Calculated properties

K3SeF (#221) was studied in GW (G0W0 from LDA), where its calculated energy band gap equals 3.81 eV.
SnZrSe2Te2 (#8) was studied in HSE06+D3(BJ), where its calculated energy band gap equals 0.00 eV.
Within GW (G0W0 from HSE06), ScAl3C3 (#194) is found to have a calculated energy band gap of 0.88 eV.
Within PBEsol+DMFT, Cr3Ir (#221) is found to have a calculated energy band gap of 0.00 eV. When Cr3Ir (Pm-3n) is measured, the band gap is 0 eV (a metal, no gap).
Within MS-PBEl, ReMo2Te6 (#12) is found to have a calculated energy band gap of 0.00 eV.
Within DFT-HSE06, Ba2Sr2SiGe (#115) is found to have a calculated energy band gap of 0.54 eV.
Tl4CdHgSi2Se8 (#111) (with the lattice vectors of Tl4CdHgSi2Te8) was studied in evGW0@r2SCAN, where its calculated energy band gap equals 2.00 eV.
Within r2SCAN+rVV10, Ba4PtLi (#12) is found to have a calculated energy band gap of 0.00 eV.
Within DFT (LDA), double perovskite Ba2CdOsO6 is found to have a calculated energy band gap of 0.00 eV.
YLuNi2In4 (#38) was studied in DFT-r2SCAN, where its calculated energy band gap equals 0.00 eV.
Within r2SCAN+D3(BJ), MgAg2HfSe4 (I-4) is found to have a calculated energy band gap of 2.25 eV.
Within DFT-HSE06, MgBe3Se4 (P-43m) (-3% biaxial strain in the (001) plane) is found to have a calculated energy band gap of 3.37 eV.
NiCo2Ge2 (P4/mbm) (at 5 GPa) was studied in DFT (LDA), where its calculated energy band gap equals 0.00 eV.
Within DFT-HSE06, chalcopyrite silver aluminum sulfide is found to have a calculated energy band gap of 3.18 eV. In experiments on it, the band gap is 3.13 eV (single crystal, room-temperature gap).
Within DFT-HSE06, Mn3IrRhTe8 (Cm) (at 4 GPa) (remark: doubtful: it relaxed to a cell whose proportions differ from the given one's by over 8%) is found to have a calculated energy band gap of 0.00 eV.
Rb2GeBr2I2 (I4/mmm) (-1% biaxial strain in the (001) plane) was studied in DFT-HSE06, where its calculated energy band gap equals 1.67 eV.
Within DD-r2SCANH, Sr3Nb2O8 (#166) is found to have a calculated energy band gap of 7.14 eV.
C6Cl2Sb2S4 (#14) was studied in HSEsol, where its calculated energy band gap equals 0.00 eV.
Within DFT-HSE06, Ga2Al2P3Sb (#8) is found to have a calculated energy band gap of 1.37 eV.
Within DFT-r2SCAN, Ba3SiI2 (#71) is found to have a calculated energy band gap of 0.00 eV.
Within DFT-HSE06, ordered Sn0.5Si0.5C (#160) is found to have a calculated energy band gap of 0.00 eV.
berndtite (tin disulfide) (#164) was studied in DFT-r2SCAN, where its calculated energy band gap equals 1.76 eV. Experiment gives SnS2 (P-3m1) a band gap of 2.28 eV (single crystal, p-type, halogen-free vapor transport, 5% excess sulfur).
In2Al4P3Sb3 (P3m1) (-3% biaxial strain in the (0001) plane, other dimensions held) was studied in SCAN0, where its calculated energy band gap equals 0.79 eV.
Within HSE03, Mo2SbTe3 (#164) is found to have a calculated energy band gap of 0.00 eV.